Simulation summary

PW91 predicts that Na2MgCl4 (space group Pbam) (remark: doubtful: it includes the strain energy of another functional's geometry) has an enthalpy of formation of -1.89 eV/atom. PET-OMAD-S (machine-learned potential) predicts that GeSc2S4 (space group I-4m2) has an atomic volume of 19.9 A^3/atom. RPBE+D3 predicts that a (111)-oriented surface of Ag (12.0 Å film) (remark: doubtful: it includes the strain energy of another functional's geometry) has a specific surface energy of 1.24 J m-2. Experiment gives Ag (Fm-3m) a mean surface energy of 1.14 J/m² (crystal-vapour). r²SCAN predicts that SrCaTi2O6 (space group Fm-3m) has an atomic volume of 11.7 A^3/atom. LDA gives PtPdSi₂ (space group Pmn2₁) (remark: doubtful: it includes the strain energy of another functional's geometry) an enthalpy of formation of -0.67 eV/atom. LDA gives a freestanding sheet of MnOF (space group Pnma) (2 layers) a D(E) averaged from about 0.2 eV below to about 0.2 eV above EF of 0.250 states/eV per atom, a degree of spin polarisation around EF of 100 % and a maximum spin magnetic moment on a single atom of 3.951 μB. LDA gives the neutral Hᵢ defect in InSb (32-atom cell, Sb-rich) (remark: doubtful) an energy of formation of 1.27 eV. MACE-MPA-0 (machine-learned potential) predicts that PdNi (space group P3̄m1) has an atomic volume of 13.4 A^3/atom. GGA-PBE gives NaYS₂ (space group R3̄m) an atomic volume of 22.9 A^3/atom. In experiments on NaYS2 (R-3m), the volume is 22.49 Å³/atom (302 K, diffraction). MACE-MPA-0 (machine-learned potential) gives CoPdNi₂ (space group C2/m) a B0 of 192 GPa. GGA-PBEsol gives CdHg2Te3 (space group Cm) an a-axis length of 7.964 Å, a b lattice parameter of 13.84 Å and a c lattice constant of 4.606 Å. r²SCAN gives LiAg₂Al (space group Fm3̄m) (remark: doubtful) a D(E) averaged from about 0.4 eV below to about 0.4 eV above EF of 0.279 states/eV per atom. GGA-PBEsol gives CaPbZrTiO6 (space group Pm) (remark: doubtful) an electron effective mass m* of 0.96 m₀. PBE+D3(BJ) gives a freestanding sheet of BiSbSe₃ (space group R3m) (1 layer) (remark: doubtful) an IP of 5.65 eV. r²SCAN predicts that a (100)-oriented surface of SnO₂ (space group P4₂/nmc) (7.2 Å film) has a calculated Eg^dir of 0.928 eV. As measured, bulk SnO2 (rutile, P42/mnm) has a band gap of 3.5 eV. r²SCAN gives NbTiN₂ (space group P4/mmm) a D(E) averaged from about 0.4 eV below to about 0.4 eV above EF of 0.447 states/eV per atom. GGA-PBE gives the S(N) defect (site 5 of 8) in GeSi₂N₄ (space group Pm) (1 in 16) a calculated max. energy gap near EF of 1.448 eV and a calculated highest occupied to lowest unoccupied eigenvalue gap of 0.138 eV. r²SCAN gives wurtzite AlN (space group P63mc) (remark: doubtful: it includes the strain energy of another functional's geometry) an enthalpy of formation of -1.69 eV/atom. In the lab, it shows a formation enthalpy of -318.4 kJ/mol, or -1.65 eV/atom (wurtzite, 300 K). GGA-PBEsol predicts that the (111) surface of Cu (space group Fm-3m) (10.3 Å film) has an electron work function of 4.93 eV. In the lab, it shows a work function of 4.94 eV (fcc, (111) face, photoemission spectral width with He I). GGA-PBEsol predicts that a (110)-oriented surface of BC₂N (space group P222₁) (10.2 Å film) has a calculated Eg^dir of 0.279 eV. r²SCAN predicts that the (010) surface of monoclinic ZrO2 (space group P21/c) (5.2 Å film) (remark: doubtful: it includes the strain energy of another functional's geometry) has a specific surface energy of 2.48 J m-2. In the lab, ZrO2 (monoclinic, P21/c) shows a mean surface energy of 2.9 J/m² (surface enthalpy, hydrated surface, averaged over facets, calorimetry on nanoparticles). vdW-DF2 gives Sn substituting for Pb in Cs2PbO3 (space group Cmc21) (1 in 6) (remark: doubtful: it includes the strain energy of another functional's geometry) an energy of substitution of -1.93 eV. LDA gives the (010) surface of CoPtGeSi (space group Pmc21) (12.1 Å film) a D(E) averaged from about 0.2 eV below to about 0.2 eV above EF of 0.368 states/eV per atom. LDA predicts that a (112̄0)-oriented surface of InGa₂Al₂As₅ (space group R3m) (6.1 Å film) has an average distance from each atom to its closest neighbor of 2.445 Å, a slab thickness between the outermost nuclei of 4.835 Å and a minimum atomic pair distance r_min of 2.408 Å.